First-principles data

Compound & Symmetry & System & measured & Theory & Remark & Calculated bandgap [eV] \\
\hline
Ta2Cu3IrAl2 & P4mm & on the lattice of Ta2Ru3IrAl2 & - & hybrid DFT (HSE06) & - & 0.00 \\
EuMn2P2 & P-3m1, No. 164 & constrained to the EuMn2As2 lattice & unstrained EuMn2P2 (trigonal CaAl2Si2-type, P-3m1): band gap 0.68 eV (single crystal, 300 K, FTIR transmission) & HSE12s & doubtful & 0.48 \\
ordered In0.25Al0.75P0.75Sb0.25 & Pmm2, No. 25 & - & - & WC & - & 0.85 \\
LaYSeTe & R3m & - & - & vdW-DF3-opt2 & - & 0.00 \\
ordered Mg0.5Cd0.5SiAs2 & I-4, No. 82 & - & - & Hartree-Fock & - & 7.08 \\
ordered SnSSe0.5Te0.5 & P3m1, No. 156 & uniaxial strain ∥ [1-100]: +1% & - & DFT (LDA) & - & 0.00 \\
HfSSe5Sn2 & P3m1, No. 156 & - & - & r2SCAN+rVV10 & - & 0.65 \\
CoO12Sc6 & R-3, No. 148 & - & - & PBEsol+SOC & - & 0.00 \\
Ir7NiTa4 & C2/m, No. 12 & (001)-plane biaxial strain: +2% & - & hybrid DFT (HSE06) & - & 0.00 \\
L10 NiFe & P4/mmm & +1.5% biaxial strain in the (110) plane, other dimensions held & - & DFT (r2SCAN) & - & 0.00 \\
N3RuZr2 & P-3m1, No. 164 & - & - & PBEsol+DMFT & - & 0.00 \\
Nb2O7Sn2 & C2/m, No. 12 & - & Nb2O7Sn2 (pyrochlore, Fd-3m): band gap 2.4 eV & DD-r2SCANH+SOC & - & 2.94 \\